Computed values

- SSeSi (space group I-4m2): HSE06+D3 density ρ 3.233 g cm⁻³, mean nearest-neighbor separation 2.207 Å, lattice constant a 6.891 Å, unit cell dimension c 12.04 Å [experimental value: SSeSi (phase not stated): density 2.63 g/cm³ (orthorhombic, shock-synthesised)]
- Al2Ga3N4P (space group R3m), -1.2% uniaxial deformation along [0001]: GGA-PBEsol computed E_gap 0.00 eV
- F6Li2NaW (space group R-3): WC (remark: doubtful: the average over energy may be far from the value at the Fermi level itself, and can even change the other way) density of states within about 0.2 eV of the Fermi energy 1.613 states/eV per atom
- B3GaNP3 (space group Pm): BEEF-vdW density of states within about 0.2 eV of the Fermi energy 0.072 states/eV per atom
- FeGe2ScTa (space group C2/m), cell parameters taken from ScZrFeGe2: GGA-PBEsol θD from elastic constants 346.3 K
- zinc aluminate (ZnAl2O4) (space group Cmcm): GW (G0W0@r²SCAN) computed minimum direct band gap 6.388 eV
- KAcCl4 (space group Imma): HSE06 hybrid DFT computed E_gap 5.98 eV
- ZrMn2Pd9 (space group P4/mmm), +2.4% uniaxial strain along [100]: PBEsol+SOC magnetization M 0.70 μ_B/atom
- Al5CoRu4 (space group P4/mmm): rMS-RPBEl (remark: doubtful: it includes the strain energy of another functional's geometry) ΔEf -0.68 eV per atom
- AlCo3Ti2 (space group P4/mmm): GGA-PBEsol C13 138.7 GPa, C33 273.0 GPa, C44 88.21 GPa, largest local magnetic moment (spin contribution) 0.848 Bohr magnetons, MCA energy (positive for easy-axis anisotropy) -0.002 meV atom⁻¹, uniaxial magnetocrystalline anisotropy constant Ku (positive for easy axis) -0.030 MJ/m³
- Sr2GaP2O8F2 (space group P21/c), -0.75% biaxial strain in the (001) plane: PET-OMAD-S+D3(BJ) (machine-learned potential) (remark: without LO-TO splitting) ω_max(Γ) 1055 cm^-1
- Al4NbNi3Ru2 (space group P4mm): SevenNet-0 (machine-learned potential) (remark: without LO-TO splitting) ω_max(Γ) 360 cm^-1
- Rb2LiAuH6 (space group I4/mmm): r2SCAN meta-GGA computed minimum direct band gap 3.015 eV
- ordered In0.8Al0.1Ga0.1As (space group Cm): r2SCAN meta-GGA minimum first-shell distance around As 2.459 Å, distance from As to its farthest first-shell neighbor 2.651 Å
- Pb3S3SeZn (space group R3m): r2SCAN meta-GGA (remark: doubtful: it includes the strain energy of another functional's geometry) ΔEf -0.59 eV per atom
- BiHg2InSr (space group C2/m), (010)-plane biaxial strain: +1%: BEEF-vdW (remark: doubtful) density of states within about 0.2 eV of the Fermi energy 0.263 states/eV per atom
- Nb5Ta2 (space group I4/mmm), biaxially strained by +2% in the (001) plane, cell otherwise fixed: r2SCAN meta-GGA density of states within about 0.2 eV of the Fermi energy 1.447 states/eV per atom, strain energy per atom 16.84 meV atom⁻¹, half-trace of the in-plane stress tensor (compression negative) 7.535 GPa
- ordered ZnGeP0.5As1.5 (space group C2): SevenNet-l3i5 (machine-learned potential) Voigt–Reuss–Hill shear modulus 23.90 GPa, Hill-averaged Young's modulus 63.93 GPa, Voigt-Reuss-Hill Poisson ratio ν_VRH 0.337, polycrystalline longitudinal elastic wave velocity vl 4.477 km s⁻¹, polycrystalline transverse sound velocity 2.219 km s⁻¹, θD from elastic constants 261.7 K
- CaH6IrNa (space group P4/nmm), (001)-plane biaxial strain: +1.6%: GGA-PBEsol strain energy per atom 1.450 meV atom⁻¹, half-trace of the in-plane stress tensor (compression negative) 1.437 GPa
- Ba4O5Pb (space group I4/m): SCAN+rVV10 (remark: doubtful) hole conductivity effective mass (directional harmonic mean) 0.822 mₑ
- Br6Cs2CuIr (space group Fm-3m), cell parameters taken from Cs2CuIrCl6: r2SCAN meta-GGA mean nearest-neighbor separation 2.684 Å, average distance from the Br site to its 2 nearest neighbors 2.485 Å
- selenium (Se) (space group C2221): r²SCAN+D3(BJ) (remark: doubtful: it relaxed to a cell whose proportions differ from the given one's by over 8%) volume per atom 29.4 Å3/atom [experimental value: Se (P21/c): volume 28.47 Å³/atom (173 K, diffraction)]
- AgAu2InSn2 (space group P-4m2): SevenNet-0 (machine-learned potential) C44 0.92 GPa, Voigt-Reuss-Hill Poisson ratio ν_VRH 0.478
- PtRh2Sc3 (space group P4/mmm), (001)-plane biaxial strain: -1%: r²SCAN+SOC (remark: doubtful: the k-mesh, or the interpolation on it, may be too coarse) volume per atom 16.8 Å3/atom